First-principles data

Compound & Space group & Case & Theory & Remark & Result & measured \\
\hline
Br4Cu2LiTl & I222, no. 23 & - & HSEsol & - & lowest ω_opt(Γ) (< 0 if imaginary) 20.03 cm^-1 & - \\
Mg3Zn3S4Te2 & P3m1 & - & TPSS & doubtful: it includes the strain energy of another functional's geometry & ΔH_f -0.8 eV/atom & - \\
Ba3O7Sc2 & I4/mmm, no. 139 & - & HSE & - & mean atomic volume 16 A^3/atom & - \\
C4TaWZr2 & Pmm2, no. 25 & - & PET-OMat-S (machine-learned potential) & - & isotropic shear modulus μ (Hill approximation) 76.31 GPa; VRH Young's modulus 206.4 GPa; polycrystalline Poisson's ratio ν (Hill average) 0.352; longitudinal sound velocity v_l (polycrystalline) 5.745 km s⁻¹; shear sound speed (polycrystalline) 2.743 km s⁻¹; elastic Debye temperature θ_D 399.2 K & - \\
AgZnAsSe4 & I-4 & - & HSE & - & calculated E_g^dir 1.738 eV & - \\
CuSe & Pmmn, no. 59 & - & r2SCAN+D3(BJ) & - & mean atomic volume 18 A^3/atom & CuSe (P63/mmc): volume = 19.31 Å³/atom (diffraction) \\
AuMoRu & I4mm, no. 107 & - & RPA@r2SCAN & - & ΔH_f 0.2 eV/atom & - \\
trigonal Se & - & +1.5% [1-100] uniaxial strain & HSE06+D3 & without LO-TO splitting & highest phonon wavenumber at q = 0 (without LO–TO splitting) 266 cm^-1 & unstrained Se (trigonal, P3121): highest zone-centre phonon = 237 cm⁻¹ (A1 mode, Raman scattering) \\